Computed values

orthorhombic W₃ZrSe₈ (Pmm2, No. 25), uniaxial strain ε = -0.5% along [001] by PBE+D3(BJ) => lattice constant a 3.353 Å, lattice constant b 12.70 Å, lattice constant c 5.816 Å, density 8.545 g/cm³, mean distance to the nearest neighbour 2.555 Å, shortest distance from Se to its first shell of neighbours 2.543 Å
trigonal ordered ZrS₀.₅Se₁.₅ (P3m1, No. 156), lattice parameters set to Mo₂SSe₃ values by GFN1-xTB (tight binding) (remark: doubtful: it relaxed to a cell whose proportions differ from the given one's by over 8%) => theoretical band gap 0.30 eV
monoclinic Sc₄AlInN₆ (C2/m, No. 12), uniaxial strain ε = -1% along [010] by PBEsol => volume 10.9 Å³ per atom
Ga3YN4 (Amm2) by PBEsol => hole mass (harmonic mean over directions) 1.317 m_e
Eu3SrF4Br4 (P4mm) by PBE+U => lattice constant a 4.247 Å, lattice constant c 15.04 Å
tetragonal KLaCrO₄ (I4mm, No. 107) by PBE => volume 13.3 Å³ per atom
monoclinic V₃Mn₃Sn₂ (Pm, No. 6) by SCAN (remark: doubtful) => net moment 0.80 μB per atom
Ca₂FeO₃Cl, 2D slab, ε_biax = -1% in plane by PW91 => work function 4.70 eV
tetragonal TlCu₄Se₃ (P4/mmm, No. 123), uniaxial strain ε = -3% along [001] by PET-OMAD-S (machine-learned potential) => volume 18.5 Å³ per atom
trigonal CoAgCu₂Al₆ (P3m1, No. 156) by r2SCAN => density of states within about 0.2 eV of the Fermi level 0.184 states/eV per atom
hexagonal WSSe (P6̄m2, No. 187), under biaxial strain of +1.6% in the (0001) plane by PET-MAD-S 1.6+D3(BJ) (machine-learned potential) => volume 19.8 Å³ per atom
RhPtCu2 (P4/mmm) by MS2 => density of states within about 0.2 eV of the Fermi level 1.003 states/eV per atom, mean Fermi velocity 3.010 10⁵ m/s, spin polarisation near the Fermi level -37.17 %, largest spin moment on one atom 0.783 μB
SnCdSeTe (P4mm) by PBE => energy of formation -0.36 eV per atom
monoclinic PtCo₂NiB₄ (Pm, No. 6), lattice parameters set to FeCo₂NiB₄ values by PBEsol => theoretical band gap 0.00 eV
monoclinic HfO₂, uniaxial strain ε = -3% along [001] by PBE => theoretical band gap 4.29 eV [measured: unstrained HfO2 (monoclinic, P21/c): band gap = 5.7 eV]
rhombohedral CrNbCSi (R3m, No. 160) by PBE => density of states within about 0.2 eV of the Fermi level 0.867 states/eV per atom, mean Fermi velocity 2.682 10⁵ m/s, spin polarisation near the Fermi level -15.60 %, largest spin moment on one atom 0.500 μB
MnCr2O4 (F-43m), -2% biaxial strain in the (001) plane by SevenNet-0 (machine-learned potential) => volume 11.2 Å³ per atom [measured: unstrained MnCr2O4 (Fd-3m): volume = 10.72 Å³/atom (diffraction)]
rhombohedral TiSi₃O₈ (R3m, No. 160), at 1.5 GPa by PBE => volume 18.8 Å³ per atom
monoclinic Pb₅ZnS₄Se₂ (C2/m, No. 12) by PBE => density 6.982 g/cm³, mean distance to the nearest neighbour 2.699 Å, lattice constant a 22.07 Å, lattice constant b 4.314 Å, lattice constant c 7.239 Å, β of the conventional cell 106.7 °
α-Ga₄GeO₈ (C2/m, No. 12), [010]–[001] shear strain: +4.5% by GFN1-xTB (tight binding) => energy relative to the unstrained cell 3.684 meV/atom, shear stress 2.255 GPa
cadmoselite (CdSe) by LDA (remark: without LO-TO splitting) => top optical phonon 201 cm⁻¹
FeZn2V2O8 (Cmce) by r2SCAN => largest spin moment on one atom 3.630 μB
Co5Cu (P-6m2), -1.5% biaxial strain in the (0001) plane by MEAM (force field) => volume 11.0 Å³ per atom
monoclinic ordered CdS₀.₅Te₀.₅ (Cm, No. 8), under biaxial strain of +1% in the (010) plane by Stillinger-Weber (force field) => energy relative to the unstrained cell 1.729 meV/atom, mean in-plane stress, positive in tension 0.944 GPa
NaCl-type RbI, at 3 GPa by GW (G0W0 from PBE) => theoretical smallest direct gap 6.214 eV [measured: RbI (rocksalt, Fm-3m) at ambient pressure: band gap = 6.1 eV]
monoclinic In₂GaAl₃N₆ (Cm, No. 8), under biaxial strain of -0.75% in the (001) plane by PET-OMat-S (machine-learned potential) => energy relative to the unstrained cell 1.397 meV/atom, mean in-plane stress, positive in tension -2.366 GPa
Ca2Br3Cl (Pm), -1.2% uniaxial strain along [001] by HSE06@PBE => theoretical band gap 5.94 eV
trigonal ordered Hg₀.₅Zn₀.₅S (P3m1, No. 156) by MACE-MPA-0 (machine-learned potential) => volume 23.4 Å³ per atom
monoclinic CoPt₃Ge₂Si₂ (Pm, No. 6) by PBE => volume 15.1 Å³ per atom
hexagonal TaWS₄ (P6̄m2, No. 187), under biaxial strain of -0.5% in the (0001) plane by PBE => density of states within about 0.2 eV of the Fermi level 0.384 states/eV per atom
RuRhAl2 (P4/mmm) by PET-OMat-S (machine-learned potential) => volume 13.5 Å³ per atom
ZrTi5 (P-6m2) by PET-MAD-S 1.6 (machine-learned potential) => volume 18.5 Å³ per atom